| Compound | Space group | System | Method | Remark | Result | lab value |
|---|---|---|---|---|---|---|
| AlIrMgTi | F-43m, No. 216 | - | r²SCAN+D3(BJ)-ATM | - | average volume per atom 14.9 Å3/atom | - |
| RuSiTa | Cmcm, No. 63 | cell parameters taken from TaCoSi | HSE06 | - | average DOS within approximately ±0.2 eV of the Fermi level 0.604 states/eV per atom | - |
| silver gallate (AgGaO$_{2}$) | I-42d, No. 122 | uniaxial strain ε = -2.4% along [110] | HSE06 | - | calculated E$_{g}$^dir 1.708 eV; E$_{strain}$ 2.086 meV/atom; uniaxial stress σ (positive in tension) -2.049 GPa | unstrained AgGaO2 (Pna21): band gap 2.19 eV (powder) |
| Cu$_{2}$Ga$_{2}$Sn | P-3m1, No. 164 | - | PBEsol | - | E$_{f}$ 0.03 eV atom⁻¹ | - |
| BiCl$_{4}$Sc$_{3}$Se$_{4}$ | Cm, No. 8 | - | MACE-MPA-0+D3(BJ) (machine-learned potential) | - | average volume per atom 26.2 Å3/atom | - |
| Br$_{3}$FH$_{2}$Sc$_{2}$ | P3m1, No. 156 | - | rev-vdW-DF2 | - | calculated E$_{g}$^dir 3.021 eV | - |
| Sn3N4 | R-3m | - | PBEsol | - | E$_{f}$ 0.37 eV atom⁻¹ | - |
| PdPt$_{2}$Sb$_{2}$ | R-3m, No. 166 | - | PBEsol | - | average volume per atom 19.5 Å3/atom | - |
| MgCd3S4 | C2/m | - | PBEsol | without LO-TO splitting | top zone-centre optical mode 276 cm-1 | - |
| Hg$_{3}$Se$_{5}$TeZn$_{3}$ | P3m1, No. 156 | - | PBEsol | without LO-TO splitting | top zone-centre optical mode 223 cm-1 | - |
| CdPt$_{3}$ | Pm-3m, No. 221 | - | SG4 | - | average DOS within approximately ±0.2 eV of the Fermi level 0.979 states/eV per atom | - |
| Ra2YSbO6 | Fm-3m | - | PBEsol | - | volumetric mass density 8.266 g/cm^3; ⟨d$_{NN}$⟩ 2.230 Å; length of lattice vector a 8.479 Å; mean distance between the antimony site and the 6 closest atoms 2.010 Å | - |
| ordered Mg$_{0.75}$Hg$_{0.25}$Te | P-43m, No. 215 | uniaxial [001] strain of +3%, laterally clamped | PBEsol | without LO-TO splitting | top zone-centre optical mode 257 cm-1 | - |
| Ga$_{2}$PdSc$_{3}$ | P4/mmm, No. 123 | - | PET-OMat-S (machine-learned potential) | - | polycrystalline shear modulus in the Voigt-Reuss-Hill approximation 34.77 GPa; VRH-averaged elastic modulus E 91.84 GPa; c$_{11}$ 111.7 GPa; c$_{12}$ 80.34 GPa; c$_{13}$ 72.66 GPa; c$_{33}$ 97.66 GPa | - |
| CGe$_{7}$ | P3m1, No. 156 | - | AM05 | doubtful: it includes the strain energy of another functional's geometry | E$_{f}$ 0.35 eV atom⁻¹ | - |
| RuCu2Al3 | P4/mmm | - | PBEsol | - | c$_{33}$ 227.3 GPa; c$_{44}$ 108.8 GPa; orientationally averaged unscreened plasma frequency 5.511 eV; unscreened plasma energy in the basal plane 6.007 eV; c-axis Drude plasma frequency 4.354 eV; directionally averaged resistivity–mean free path product 15.16 10⁻¹⁶ Ω m² | - |
| Li$_{2}$NaNb$_{3}$O$_{6}$ | Cm, No. 8 | - | HSE06 | - | average volume per atom 10.1 Å3/atom | - |
| L10 PtZn | - | - | HSE12 | - | calculated band-gap energy 0.00 eV | - |
| Sc5GaN6 | Cm | - | PET-OMAD-S (machine-learned potential) | - | E$_{f}$ -1.51 eV atom⁻¹ | - |
| MoTi$_{3}$ | Cmcm, No. 63 | - | PBEsol | doubtful | e-ph coupling constant 1.129; mean free path of electrons at room temperature 1.376 nm | - |
| K$_{4}$Sb$_{2}$Zn | R-3m, No. 166 | - | PBEsol | - | polycrystalline shear modulus in the Voigt-Reuss-Hill approximation 5.81 GPa; VRH-averaged elastic modulus E 15.25 GPa; c$_{11}$ 24.51 GPa; c$_{12}$ 7.80 GPa; c$_{13}$ 5.83 GPa | - |
| AuCu$_{2}$ | Immm, No. 71 | - | r2SCAN | - | electrical resistivity at 300 K 2.8 μΩ cm | - |
| As$_{4}$In$_{4}$SZn | R3m, No. 160 | - | PET-OMat-S (machine-learned potential) | without LO-TO splitting | top zone-centre optical mode 282 cm-1 | - |
| ordered Mg$_{0.25}$Cd$_{0.75}$Te | P3m1, No. 156 | uniaxial strain ε = -1% along [1-100] | r2SCAN | - | average volume per atom 34.8 Å3/atom | - |